Within r2SCAN meta-GGA, NiCO3 (R-3c, no. 167) (+0.5% biaxial strain in the (0001) plane) is found to have a V/N of 9.0 A^3/atom. When unstrained NiCO3 (R-3c) is measured, the volume is 8.98 Å³/atom (diffraction).

Within r2SCAN meta-GGA, Ta2Al3C4 (P6_3/mmc, no. 194) (+1% uniaxial strain along [1-100]) is found to have a V/N of 11.2 A^3/atom.

orthorhombic BeSiN2 (Pna21) was studied in r2SCAN meta-GGA, where its V/N equals 8.3 A^3/atom. Experimentally, BeSiN2 (Pna21) has a volume of 8.36 Å³/atom (diffraction).

Within PET-OMat-S+D3(BJ) (machine-learned potential), MoSeTe (P-6m2, no. 187) (+2% biaxial strain in the (0001) plane) is found to have a V/N of 22.5 A^3/atom.

Ca2Zn3Se2Te3 (R3m, no. 160) was studied in r2SCAN meta-GGA, where its V/N equals 31.0 A^3/atom.

Within SevenNet-0 (machine-learned potential), Cd5S4Te (R3m, no. 160) (+1.5% uniaxial strain along [0001]) is found to have a V/N of 28.2 A^3/atom.

ZnCd5Te6 (P31m, no. 157) (-2% biaxial strain in the (0001) plane) was studied in Stillinger-Weber (force field), where its V/N equals 32.2 A^3/atom.

Zn2As2O7 (C2/m) was studied in CHGNet 0.3.0 (machine-learned potential), where its V/N equals 12.4 A^3/atom. Experiment gives Zn2As2O7 (C2/c) a volume of 12.13 Å³/atom (240 K, diffraction).

HfPb (Pm-3m, no. 221) was studied in GGA-PBE, where its V/N equals 23.7 A^3/atom.

Within r2SCAN+rVV10, ZrTi2Si2Ge (Cmmm, no. 65) (at 15 GPa) is found to have a V/N of 14.5 A^3/atom.

CsCl-type MgAu (at 5 GPa) was studied in r2SCAN+D3(BJ), where its V/N equals 16.4 A^3/atom. As measured, MgAu (Pm-3m) at ambient pressure has a volume of 17.48 Å³/atom (diffraction).

Within DFT-LDA, Al4C2Ge (R3m, no. 160) (at 16 GPa) is found to have a V/N of 12.3 A^3/atom.